[SOGGA] silver dicyanamide (Cmcm, #63): mean electronic relative permittivity = 3.623, long-wavelength refractive index (mean over directions) = 1.903
[HSE06 hybrid DFT] RbSr₂TaO₅ (Immm, #71): computed smallest direct gap = 4.953 eV
[r2SCAN+rVV10] CsLiGeF₆ (P312, #149), +3% biaxial strain in the (0001) plane, other dimensions held: energy relative to the unstrained cell = 5.851 meV/atom, mean in-plane stress, positive in tension = 1.778 GPa
[r2SCAN+rVV10] InGa4P2As3 (R3m): mean electron effective mass = 0.07 electron masses
[MACE-MPA-0 (machine-learned potential)] GaAl₂B₂As₅ (R3m, #160): elastic constant C44 = 29.07 GPa, Poisson's ratio (Hill average) = 0.307, Vickers hardness (empirical estimate) = 4.874 GPa, longitudinal speed of sound in a polycrystal = 5.164 km/s, transverse speed of sound in a polycrystal = 2.725 km/s, elastic Debye temperature = 334.9 K
[SG4] Ti₃NbCo₄Ni₂Al₂ (Cm, #8) (remark: doubtful: the cell and its end members may not have kept one structure): energy of mixing from Ti2Co2NiAl and Nb2Co2NiAl in the Cmmm structure = 16.56 meV/atom
[GGA-PBEsol] RuAl₂ (I4/mmm, #139), -2.25% uniaxial strain along [110] (remark: without LO-TO splitting): highest zone-center phonon frequency = 450 cm⁻¹
[GGA-PBEsol] WTa₃ (Cmmm, #65): volume = 17 Å³ per atom
[GGA-PBEsol] SnSi3 (P-6m2), +0.5% uniaxial strain along [0001]: lowest optical phonon at the zone centre (negative if imaginary) = 47.30 cm⁻¹, mean lattice thermal conductivity at 300 K = 32.20 W/(m K), lattice thermal conductivity across the c axis at 300 K = 38.52 W/(m K), lattice thermal conductivity along the c axis at 300 K = 19.55 W/(m K), mean lattice thermal conductivity at 300 K with a single isotope of each element = 34.92 W/(m K)
[Stillinger-Weber (force field)] Cd₆S₂SeTe₃ (P3m1, #156): volume = 30 Å³ per atom
[Stillinger-Weber (force field)] Cd5ZnSeS3Te2 (Cm), -3% biaxial strain in the (010) plane, other dimensions held: lowest optical phonon at the zone centre (negative if imaginary) = 71.73 cm⁻¹
[HSE06 hybrid DFT] CaMoO4 (Cmcm): computed smallest direct gap = 5.223 eV [lab value: CaMoO4 (I41/a): band gap 3.87 eV (powder, optical band gap)]